Within DFT (PBEsol), LiAu3 (space group Pm-3m) is found to have a volume of 15.8 Å³/atom. In the lab, LiAu3 (Pm-3m) shows a volume of 15.68 Å³/atom (diffraction).

an orthorhombic Cd<sub>2</sub>HgSTe<sub>2</sub>(010) slab (space group Imm2) (4.5 Å film) was studied in DFT (LDA), where its calculated lowest direct band-gap energy E<sub>dir</sub> equals 1.149 eV.

Within DFT (r2SCAN), an orthorhombic zirconium disilicide(001) slab (space group Cmcm) (11.0 Å film) is found to have a work function φ of 4.30 eV. Experimentally, ZrSi2 (Cmcm) has a work function of 3.9 eV.

Neutral tin on the selenium site (Sn<sub>Se</sub>) (site 4 of 4) in monoclinic Pb<sub>4</sub>SnSe<sub>4</sub>Te (space group Cm) (30-atom cell, from the pure elements) was studied in DFT (PBE) (remark: doubtful: it includes the strain energy of another functional's geometry), where its ΔE<sub>f</sub> equals 2.28 eV.

Within PET-OMat-S (machine-learned potential), neutral titanium on the copper site (Ti<sub>Cu</sub>) in hexagonal TiCu (space group P-6m2) (36-atom cell, Cu-rich) is found to have a ΔE<sub>f</sub> of -0.44 eV.

Within HSE06@PBE, a tetragonal Cd<sub>2</sub>HgTe<sub>3</sub>(100) slab (space group I-4m2) (9.4 Å film) is found to have a valence band maximum below the vacuum level of 5.61 eV.

Neutral osmium on the arsenic site (Os<sub>As</sub>) in skutterudite LaOs<sub>4</sub>As<sub>12</sub> (34-atom cell, from the pure elements) was studied in DFT (PBEsol), where its ΔE<sub>f</sub> equals 2.66 eV.

Within SevenNet-0 (machine-learned potential), monoclinic Sr<sub>5</sub>SbP<sub>2</sub>O<sub>12</sub> (space group P2/m) (remark: doubtful: the cell and its end members may not have kept one structure) is found to have an excess enthalpy over a mechanical mixture of P-1 Sr<sub>5</sub>Sb<sub>3</sub>O<sub>12</sub> and P-1 Sr<sub>5</sub>P<sub>3</sub>O<sub>12</sub> of -50.35 meV/atom.

a tetragonal ordered Ba<sub>0.1</sub>Sr<sub>0.1</sub>Ca<sub>0.8</sub>(110) slab (space group P4/m) (6.2 Å film) was studied in DFT (PBEsol), where its work function φ equals 2.74 eV.

Within PET-OMAD-S (machine-learned potential), orthorhombic CuSeS (space group Pca2<sub>1</sub>) is found to have a volume of 16.9 Å³/atom.

NiAgAl3 (space group P3m1) was studied in DFT (PBE), where its density of states N(E) averaged over approximately E<sub>F</sub> ± 0.4 eV equals 0.220 states/eV per atom and its excess enthalpy over a mechanical mixture of P-3m1 Ag<sub>2</sub>Al<sub>3</sub> and P-3m1 Ni<sub>2</sub>Al<sub>3</sub> equals -11.89 meV/atom.

a gallium(III) phosphide(110) slab (3.9 Å film) was studied in DFT (LDA), where its valence band maximum below the vacuum level equals 5.70 eV. Measurements on it find an ionisation energy of 6.01 eV ((110) face).